Simulation summary

compound & space group & method & volume [Å³ per atom] & experiment \\
\hline
Ti & Fm-3m & PET-OMat-S (machine-learned potential) & 17.2 & Ti (P63/mmc): volume = 17.64 Å³/atom (diffraction) \\
FeCoNi$_4$B$_6$ & Cm, #8 & PET-OMat-S (machine-learned potential) & 8.0 & - \\
ordered Na$_{0.75}$Li$_{0.25}$F & Pm$\bar{3}$m, #221 & r2SCAN+rVV10 & 11.1 & - \\
MoGe & P2$_1$3, #198 & PBEsol & 15.1 & - \\
InGaPAs & I212121 & PBEsol & 23.9 & - \\
ordered Mo$_{0.5}$W$_{0.5}$O$_3$ & Amm2, #38 & PBE+U & 14.5 & - \\
C14 ZrMn$_2$ & P6$_3$/mmc, #194 & PBEsol & 13.8 & - \\
ordered W$_{0.5}$Mo$_{0.5}$N & Cm, #8 & PET-OMat-S (machine-learned potential) & 10.1 & - \\
ordered BeBr$_{0.5}$Cl$_{1.5}$ & Cm, #8 & PBE+D3(BJ) & 23.3 & - \\
MgCdZn2O4 & Cm & PBEsol & 12.9 & - \\
zinc-blende aluminum antimonide & - & SCAN & 29.4 & volume = 28.86 Å³/atom (diffraction) \\
wurtzite magnesium telluride & P6$_3$mc, #186 & MACE-MPA-0 (machine-learned potential) & 34.5 & volume = 32.42 Å³/atom (diffraction) \\
InAlO$_3$ & R3m, #160 & MACE-MPA-0 (machine-learned potential) & 11.2 & - \\
chalcopyrite CaGeN$_2$ & - & LDA & 12.6 & - \\
Si4GeC2Sn & P3m1 & GFN1-xTB (tight binding) & 17.3 & - \\
ordered CdSe$_{0.5}$Te$_{0.125}$S$_{0.375}$ & R3m, #160 & PBE & 29.1 & - \\